DFT results

* Cs3Ca2Cl7 (space group I4/mmm): r2SCAN cell volume per atom 34.0 Å³/atom
* Ca2ZrO4 (space group Pbam): r2SCAN cell volume per atom 13.2 Å³/atom
* baryte (barium sulfate): r2SCAN cell volume per atom 14.5 Å³/atom [lab value: volume = 14.45 Å³/atom (diffraction)]
* GaMoO4 (space group I41md): r²SCAN+U cell volume per atom 10.6 Å³/atom
* AgAlCdTe3 (space group Cm): r²SCAN+rVV10 cell volume per atom 31.7 Å³/atom
* Co3Al2Si3O12 (space group Ia-3d): r²SCAN+U+rVV10 cell volume per atom 9.3 Å³/atom [lab value: volume = 9.40 Å³/atom (diffraction)]
* In2Y3Zn (space group P4/mmm): PBEsol cell volume per atom 24.2 Å³/atom
* N3ScY2 (space group P-3m1): r2SCAN cell volume per atom 13.6 Å³/atom
* paraelectric lithium niobate (space group R-3c): r2SCAN cell volume per atom 10.6 Å³/atom [lab value: volume = 10.29 Å³/atom (diffraction)]
* Au2Ni4Si7 (space group C2/m): r2SCAN cell volume per atom 13.8 Å³/atom
* Ca2CdP2 (space group Cmc21): r2SCAN cell volume per atom 23.8 Å³/atom [lab value: volume = 23.95 Å³/atom (296 K, diffraction)]
* Cs2H2O4Si (space group P-1): r2SCAN cell volume per atom 17.0 Å³/atom